DFT results

1. Mo1 O6 Sr2 Ti1 [I4/m], ε_[100] = -3%, uniaxial: GGA-PBE N(E) within ~0.2 eV of EF 0.339 states/eV per atom, spin polarization ratio near the Fermi energy 6.73 %, strain energy Es 8.384 meV atom⁻¹, longitudinal stress in uniaxial tension (+) or compression (−) -6.901 GPa
2. Cu5 Fe3 [P4mm]: GGA-PBE N(E) within ~0.2 eV of EF 0.605 states/eV per atom, spin polarization ratio near the Fermi energy -50.26 %, largest local spin magnetic moment μ_spin 2.642 μB
3. La2 Mn1 Ni1 S6 [Fm-3m]: GGA-PBEsol N(E) within ~0.2 eV of EF 0.338 states/eV per atom, spin polarization ratio near the Fermi energy -12.97 %, largest local spin magnetic moment μ_spin 2.884 μB
4. Si4 Ti1 Zr3 [Pm], -3% [010] uniaxial strain, lateral dimensions fixed: r2SCAN meta-GGA N(E) within ~0.2 eV of EF 0.266 states/eV per atom, strain energy Es 13.43 meV atom⁻¹, longitudinal stress in uniaxial tension (+) or compression (−) -8.533 GPa
5. Co1 Ge1 Ni1 Si1 [P21/m], (010) biaxial strain, ε = +1%: GGA-PBEsol N(E) within ~0.2 eV of EF 0.373 states/eV per atom, strain energy Es 1.128 meV atom⁻¹, average in-plane stress (tensile positive) 1.360 GPa
6. Ga2 S2 Se1 [P-3m1], external pressure of 1 GPa: PBE+D3(BJ) N(E) within ~0.2 eV of EF 0.416 states/eV per atom
7. Sn [Pm-3m]: DFT-LDA (remark: doubtful) N(E) within ~0.2 eV of EF 0.577 states/eV per atom, mean Fermi velocity ⟨vF⟩ 13.37 10⁵ m/s
8. Fe1 Ni1 [C2/m]: DFT-LDA N(E) within ~0.2 eV of EF 0.897 states/eV per atom, mean Fermi velocity ⟨vF⟩ 2.946 10⁵ m/s, spin polarization ratio near the Fermi energy -61.76 %, largest local spin magnetic moment μ_spin 2.625 μB; vs expt.: Fe1 Ni1 (alloy, Fm-3m): ordered moment 2.6 μB (for Fe, neutron diffuse scattering)